First-principles data

formula	space group	case	theory	remark	result	experimental value
SnSi3C4	P-43m	-	MACE-MPA-0 (machine-learned potential)	-	heat of formation 0.1 eV/atom	-
CsCl-type LaMg	-	-	PBE+D3	-	volume 30 Å^3/atom	volume 31.29 Å³/atom (diffraction)
TaVN2	P-6	-	DFT-PBE	-	cell length a 5.085 Å; length of lattice vector c 5.642 Å; mass density 10.25 g/cm³; ⟨d_NN⟩ 2.018 Å	-
P4SeS5	Cm	under an applied pressure of 2 GPa	PBE+D3(BJ)	-	longest Se–neighbour distance in the first coordination sphere 2.454 Å; ΔV/V -6.625 %	-
SrO	Fm-3m	fixed BaO cell	DFT-PBE	-	direction-averaged hole mass m_h (harmonic mean) 0.879 m_e; Voigt–Reuss–Hill shear modulus 21.30 GPa; Young's modulus E in the Hill approximation 49.89 GPa; C11 32.07 GPa; C12 21.88 GPa	unstrained SrO (cubic, Fm-3m): shear modulus 59 GPa (polycrystal, 293 K), Young's modulus 143 GPa (polycrystal, 293 K, isotropic average from single-crystal data)
NbWS3Te	P3m1	-	PBE+D3(BJ)	-	DOS within ~0.2 eV of E_F 0.467 states/eV per atom	-
B1 LaSe	-	-	DFT (LDA)	-	bulk elastic modulus 84 GPa	bulk modulus 74 GPa
LiAg3Cl4	C2/m	-	MACE-MPA-0 (machine-learned potential)	-	heat of formation -0.9 eV/atom	-
Nb4N	Pm-3m	-	AM05	-	volume 15 Å^3/atom	-
Hf2S3Se	-	2D sheet, +3% in-plane uniaxial strain perpendicular to the shortest lattice vector, other dimensions fixed	PET-OMat-S+D3(BJ) (machine-learned potential)	-	softest optical mode frequency at q = 0 (negative if unstable) 48.12 1/cm	-
ZrSiC2	P63mc	-	DFT (LDA)	-	average electron effective mass 0.20 m_e	-
InGa3N4	Amm2	-0.5% biaxial strain parallel to (010)	DFT-PBE	-	average electron effective mass 0.09 m_e	-
Bi4S3Te3	C2/m	-	DFT-HSE06	doubtful: the step to a band edge, which was taken from another method's bands, may not hold here	computed bandgap energy 0.0 eV	Bi2Te1.5S1.5 (alloy, R-3m): band gap 0.2 eV (ARPES at 10-80 K)
GaAlP2	Cm	ε_[010] = +1.2%, uniaxial	SevenNet-l3i5 (machine-learned potential)	-	volume 21 Å^3/atom	-
CoPt2Ni2Si4	P3m1	+1% uniaxial deformation along [0001], cell otherwise fixed	DFT-r2SCAN	-	computed bandgap energy 0.0 eV	-
CsKFe4As4	Cmmm	ε_[100] = -2.25%, uniaxial	DFT-PBE	-	magnetic moment 0.3 μB per atom	-
tetragonal PbTiO3	-	-	DFT-r2SCAN	-	cell length a 3.842 Å; mass density 7.601 g/cm³; ⟨d_NN⟩ 1.982 Å	a = 3.903, c = 4.154 Å (tetragonal perovskite, 293 K), density 7.9 g/cm³ (single crystal)
PtSSe	-	2D sheet	DFT-HSE06	-	computed E_g^dir 2.402 eV	-
Ag2Se	P21/c	-	DFT-PBEsol	-	computed bandgap energy 0.0 eV	Ag2Se (phase not stated): band gap 0.15 eV (298 K, direct)
Na2NiTiO4	P2/m	-0.75% biaxial strain parallel to (100)	DFT-PBE	-	volume 11 Å^3/atom	-
CsKNiF4	P4/mmm	-	PBE+U	-	volume 18 Å^3/atom	-
TiTaSi4	F222	-	DFT-PBEsol	-	computed bandgap energy 0.0 eV	-
Bi2SbAsSe3Te3	-	2D sheet, -2% equibiaxial in-plane strain	DFT-PBE	doubtful	ionization potential 5.3 eV	-
CoSi2	I4/mmm	-	DFT-r2SCAN	-	longitudinal wave speed c_L in a polycrystal 7.511 km s⁻¹; polycrystalline transverse sound velocity 4.039 km s⁻¹; Debye characteristic temperature from elastic data 591.3 K	CoSi2 (Fm-3m): Debye temperature 520 K (calorimetric, low-temperature specific heat)
AlB3N3P	P3m1	-	r²SCAN+rVV10	-	DOS within ~0.2 eV of E_F 0.093 states/eV per atom	-
Mo4S3Se5	P3m1	P3m1 ordering, 15% unlike pairs	PBE+D3(BJ)	-	volume 19 Å^3/atom	-
Pt5SSe5Te4	P3m1	-3% biaxial strain parallel to (0001)	PBE+D3(BJ)	-	computed bandgap energy 0.0 eV	-
B2NP	P3m1	+3% uniaxial deformation along [0001], cell otherwise fixed	PET-OMat-S (machine-learned potential)	without LO-TO splitting	highest Γ-point phonon frequency 865 1/cm	-
La4O3Se3	P2/m	-	DFT-PBEsol	-	average distance from the Se site to its first coordination shell 2.964 Å	-
Mo2NbN3	P-6	-1.5% uniaxial strain along [0001]	DFT-r2SCAN	-	mean lateral strain ε_lat 0.433 %	-
ZrCd2	Fd-3m	-	DFT-PBEsol	-	softest optical mode frequency at q = 0 (negative if unstable) 10.55 1/cm	-
ScAlO3	R3c	-	PW91	-	computed E_g^dir 4.793 eV	-